DFT results

Crystal & Space group & expt. & Method & Volume per atom [Å³ per atom] \\
\hline
CsO4Br & I4_1/amd, tetragonal & volume 20.42 Å³/atom (diffraction) & r2SCAN meta-GGA & 20.2 \\
Ba5Se3STe & Cm, monoclinic & - & DFT (PBEsol) & 35.8 \\